Sn3Ge2SiN8 (Pm, No. 6) / mBJ / calculated bandgap energy 2.1 eV
Al3PAs2 (P3m1, No. 156), applied [11-20]–[0001] shear of +1.5% / GLLB-SC / calculated bandgap energy 2.4 eV
RbBr2Cl (P4/mmm) / DFT-HSE06 / calculated bandgap energy 2.8 eV
α-caustic soda / DFT-PBE / calculated bandgap energy 2.8 eV
SrMg2CO (P3m1, No. 156), -2.4% equibiaxial strain in (10-10), other strain components zero / DFT-PBEsol / calculated bandgap energy 0.0 eV
Cs2Pb2Cl3IBr2 (Pmm2), +1% biaxial strain in the (001) plane / PBEsol0 / calculated bandgap energy 3.0 eV
cubic rubidium cadmium trichloride (Pm-3m, No. 221) / GW (G₀W₀@LDA) / calculated bandgap energy 3.7 eV
CsBa2PBr2 (P-6m2, No. 187) / GW (G₀W₀@LDA) / calculated bandgap energy 2.1 eV
CdZnO2 (P3m1, No. 156), +2% equibiaxial strain in (0001), other strain components zero / DFT-PBEsol / calculated bandgap energy 0.0 eV
Mo4SSe7 (P3m1, No. 156) / DFT (LDA) / calculated bandgap energy 0.6 eV
Zr4Al3 (P6/mmm), -2.4% biaxial strain in the (0001) plane / DFT-PBEsol / calculated bandgap energy 0.0 eV [observed: unstrained Zr4Al3 (P6/mmm): band gap = 0 eV (metallic, no gap)]
tausonite (strontium titanium trioxide), uniaxial strain ∥ [001]: +1.5%, transverse dimensions constant / GW (G₀W₀@PBE) / calculated bandgap energy 3.1 eV [observed: unstrained SrTiO3 (Pm-3m): band gap = 3.1 eV (powder, diffuse reflectance)]
gallium monosulfide (R-3m, No. 166) / HSE06@PBE / calculated bandgap energy 2.2 eV [observed: GaS (3-layer polytype, R-3m): band gap = 2.55 eV (film, room-temperature photoluminescence)]
Au8In3Bi (P-6m2) / DFT-PBEsol / calculated bandgap energy 0.0 eV
cobaltous chloride, free-standing 2D crystal, uniaxially strained by +1.5% along a shortest lattice vector / HSE03 / calculated bandgap energy 3.6 eV
In2GaAl3N6 (P3m1), at 10 GPa / GW (G₀W₀@PBE) / calculated bandgap energy 2.2 eV